At the DFT-PBEsol level, tetragonal Cu2Be (I4/mmm, #139) shows a density of 7.49 g/cm³ and a states at Fermi level of 0.25 per eV per atom. According to HSE06, with the vacuum from r2SCAN+rVV10, the (110) surface of TlPb2O2Br (P4mm) has an ionisation energy by HSE06 of 4.70 eV and an electron affinity by HSE06 at the most stable face of 2.82 eV. According to RPBE, orthorhombic MgIrGa(101) (Pnma, #62) has an adsorption energy of C by RPBE of 1.78 eV, an adsorption energy of O by RPBE of -0.44 eV and an adsorption energy of C less that of O by RPBE of 2.23 eV. According to RPBE, the (101) surface of LaIrSb (Pnma) has an energy of CH4's fragments side by side in RPBE of 0.62 eV. At the r2SCAN+rVV10 level, rhombohedral Na4TeI2 (R-3m, #166) shows a density of 3.09 g/cm³ and a cohesive energy of 2.66 eV/atom. Experiment gives Mg3Pd (P63cm) a volume of 19.39 Å³/atom (293 K, diffraction). According to DFT-PBE, hexagonal Mg3Pd (P63/mmc, #194) has a volume of 19.8 Å³ per atom. At the VASP (PBE, initial state) level, the H3CO–Si(O)–CH2–Si–H dimer shows a Si 2p shift of the right atom of -0.09 eV. At the r2SCAN+rVV10 level, rhombohedral LaCdI (R-3m, #166) shows a density of 5.79 g/cm³, a cohesive energy of 3.30 eV/atom and a states at Fermi level of 0.554 per eV per atom. At the DFT-r2SCAN level, tetragonal CaCuAs (P4/nmm, #129) shows a volume of 19.4 Å³ per atom. At the VASP (PBEsol) level, GaP with 40% GaAs, doped with 10^18.8 cm⁻³ Be, grown at 1000 °C with anion share 0.4 and 10^0 bar of hydrogen shows a log10 of the holes per cm³ of 18.80, a log10 of the solubility per cm³ of 20.67 and a supersaturation of -0.869 eV. At the r2SCAN+rVV10 level, tetragonal LiCdPO4 (I-4, #82) shows an energy of formation of -2.23 eV per atom. At the DFT-r2SCAN level, tetragonal SrRe2P2 (I4/mmm, #139) shows a calculated band gap of 0.00 eV. At the DFT code (LDA) level, Hf on nitride planes Al·Al·Al·Al·Al·Al·Al·Al·Al·Al·Al·Al on GaN at −2.4% strain, In in channel plane 3 (remark: planes in order from the GaN) shows a sheet density of 37.9 10¹²/cm², a mean barrier height of 1.71 eV, a least buckling of a nitride plane of 0.58 Å, a depth of the electron gas of 5.54 Å and a subband splitting of 1.25 eV. At the DFT-r2SCAN level, cubic Ba2AuScO6 (Fm-3m, #225) shows a density of 7.41 g/cm³, an energy above competing phases of 1 meV/atom and a cohesive energy of 5.17 eV/atom. According to DFT-PBE, rhombohedral Ca2MgNi2 (R-3, #148) has a net moment of 0.00 μB per atom. At the RPBE level, tetragonal U2NiC2(110) (I4/mmm, #139) shows an adsorption energy of whole N2 in RPBE of -0.44 eV. At the DFT-PBE level, C15 LaRu2 shows a density of 9.88 g/cm³, an energy above competing phases of 36 meV/atom, a cohesive energy of 6.00 eV/atom and a states at Fermi level of 1.30 per eV per atom. At the DFT-r2SCAN level, hexagonal SmCdSn (P63/mmc, #194) (remark: 4f moments left out) shows a net moment of 0.00 μB per atom. At the DFT-r2SCAN level, hexagonal NaCu2Si (P63/mmc, #194) shows a net moment of 0.00 μB per atom. According to DFT-r2SCAN, cubic YRhSb (F-43m, #216) has a net moment of 0.00 μB per atom. According to r2SCAN+rVV10, tetragonal BiTh2N2 (I4/mmm, #139) has a net moment of 0.00 μB per atom. At the HSE (33% exact exchange) defect energies in mass action level, ZnTe grown at 1000 °C (anion share 0.7) with P at a doping level of 10^18.85 cm⁻³ shows a log10 of the holes per cm³ of 18.85 and a log10 of the compensating charge per cm³ of 13.92. At the DFT-r2SCAN level, cubic Ru2TiSi (Fm-3m, #225) shows a volume of 13.2 Å³ per atom. According to DFT-r2SCAN, Ti6N7 (Cmmm) has a volume of 11.4 Å³ per atom. At the DFT-r2SCAN level, rhombohedral Na3VO3S (R3c, #161) shows a density of 2.61 g/cm³, an energy above competing phases of -7 meV/atom and a cohesive energy of 4.52 eV/atom. At the DFT-r2SCAN level, hexagonal LuIr3B4 (P63/m, #176) shows an energy of formation of -0.60 eV per atom. According to DFT-r2SCAN, MgTiW3N6 (P6322) has a net moment of 0.00 μB per atom. According to DFT-r2SCAN, hexagonal Ca6RuPt2 (P-62m, #189) has a net moment of 0.00 μB per atom. According to DFT-PBE, tetragonal PtIn3 (P42/mnm, #136) has a density of 8.98 g/cm³, an energy above competing phases of 148 meV/atom, a cohesive energy of 3.33 eV/atom and a states at Fermi level of 0.44 per eV per atom. At the DFT-PBE level, B2 rhodium aluminide(211) (Pm-3m, #221) shows a surface energy of 2.04 J/m². According to our DFT code (PBE, five facets), ScOs (B2) at Os richness 0.7 has a mean work function of 2.84 eV and a mean surface stress of -0.195 N/m. At the DFT-r2SCAN level, cubic Ag2BeCl4 (Fd-3m, #227) shows a net moment of 0.00 μB per atom.